1. Ni<sub>5</sub>Fe<sub>3</sub> (space group R-3m, rhombohedral), +1.6% (0001) biaxial strain: PBEsol unit-cell edge length a 2.507 angstrom, unit-cell edge length c 48.15 angstrom, ρ 8.761 g/cm³, mean distance to the closest neighbouring atom 2.465 angstrom, shortest bond length from Ni to its first coordination sphere 2.460 angstrom, d<sub>max</sub> from Ni to its first coordination shell 2.507 angstrom
2. Al<sub>6</sub>Se<sub>5</sub>S (space group P3m1, trigonal): PET-OMat-S+D3(BJ) (machine-learned potential) volume per atom 23.9 Å³ per atom
3. SnPTe<sub>3</sub> (space group Pm, monoclinic), Pm-ordered, unlike-pair fraction 50%: BEEF-vdW density of states within about 0.4 eV of the Fermi energy 0.331 states/eV per atom
4. RbCsP<sub>2</sub>O<sub>5</sub> (space group P1, triclinic): r2SCAN (remark: doubtful) hole conductivity effective mass (directional harmonic mean) 5.829 m_0
5. SnKH (space group P2<sub>1</sub>/m, monoclinic): r2SCAN0 calculated min. direct gap 1.624 eV
6. OsLaSbO<sub>6</sub> (space group P312, trigonal): LDA magnetization M 0.22 μB per atom
7. BiNiPdSrSb (space group P4/nmm, tetragonal): PET-OMat-S (machine-learned potential) C<sub>44</sub> 10.31 GPa, isotropic Poisson ratio (VRH) 0.379, polycrystalline longitudinal sound velocity 3.317 km/s, speed of sound (shear waves, polycrystal) 1.462 km/s, Debye temperature from elastic constants 172.1 K
8. Ni<sub>5</sub>Ru (space group Amm2, orthorhombic), +3.6% (010) biaxial strain: PBEsol volume per atom 11.5 Å³ per atom
9. CuCo<sub>3</sub>Nb<sub>2</sub> (space group R-3m, rhombohedral), -1% (10-10) biaxial strain: r2SCAN volume per atom 12.5 Å³ per atom
10. Ga<sub>6</sub>MoNb (space group P4/mmm, tetragonal): MACE-MPA-0 (machine-learned potential) compression modulus 139 GPa
11. Mg2AgGaSeS3 (space group Cm): evGW@r2SCAN calculated min. direct gap 3.860 eV
12. Ag3Cu3P2S8 (space group P1): r2SCAN calculated min. direct gap 1.623 eV; vs measured: Ag1.5Cu1.5PS4 (alloy, Pmn21): band gap = 2.37 eV (diffuse reflectance)
13. WCaSe<sub>4</sub> (space group I4<sub>1</sub>/a, tetragonal): PBEsol volume per atom 26.9 Å³ per atom
14. GaNCl (space group C2/m): LDA (remark: doubtful) hole conductivity effective mass (directional harmonic mean) 3.363 m_0
15. ordered Ge<sub>0.75</sub>Si<sub>0.25</sub>C (space group P-6m2, hexagonal), -2% [11-20] uniaxial strain: GFN1-xTB (tight binding) (remark: doubtful: it relaxed to a cell whose proportions differ from the given one's by over 8%) calculated energy band gap 1.95 eV
16. BaRu3Ni2 (space group P6/mmm): r2SCAN C<sub>33</sub> 243.6 GPa, C<sub>44</sub> 57.82 GPa, isotropic Poisson ratio (VRH) 0.424